Computed values

C in Fmmm, sheet, 2 layers
functional: SCAN
calculated band-gap energy: 0.00 eV
expt.: C (graphene): band gap 0.0 eV (monolayer, large-area graphene, zero-gap)

zinc-blende magnesium oxide, (110) surface plane, 11.4 Å thick film
functional: r2SCAN meta-GGA
calculated band-gap energy: 3.53 eV
expt.: bulk MgO (rocksalt, Fm-3m): band gap 7.77 eV (300 K)

wurtzite zinc telluride, (11$\bar{2}$0) surface plane, 8.6 Å thick film
functional: AM05
calculated band-gap energy: 2.34 eV
expt.: ZnTe (P63mc): optical gap 3.13 eV (nanostructure, 1.5 nm, (11-20) face, UV-Vis absorption)

SnF2 in Fm-3m, (111) surface, 16.7 Å film
functional: DFT-LDA
calculated band-gap energy: 3.01 eV

Ag2MgGeS4 in Ama2
functional: PBE0@PBE
calculated band-gap energy: 2.54 eV

cubic Sr$_{2}$HfGeO$_{6}$ in Fm$\bar{3}$m
functional: HSE06@PBE
calculated band-gap energy: 6.49 eV

CuSbPCl in P3m1
functional: HSEsol
calculated band-gap energy: 0.96 eV

Cd4S3Te in R-3m, (11-20) surface, 7.8 Å film
functional: r2SCAN meta-GGA
calculated band-gap energy: 0.62 eV